Calculated properties

Ga₇AlP₃As₅ (Cm)
functional: MACE-MPA-0 (machine-learned potential)
volume: 22.5 Å³ per atom

CoRu₃Si₄ (Pm), at 2 GPa
functional: PET-OMat-S (machine-learned potential)
volume: 13.1 Å³ per atom

Li₂HgPb (P6₃/mmc)
functional: r²SCAN
volume: 23.3 Å³ per atom

BaMnSb₂ (I4/mmm), -0.5% biaxial strain in the (001) plane
functional: PET-OMat-S (machine-learned potential)
volume: 30.4 Å³ per atom
experiment: unstrained BaMnSb2 (I4/mmm): volume 31.22 Å³/atom (diffraction)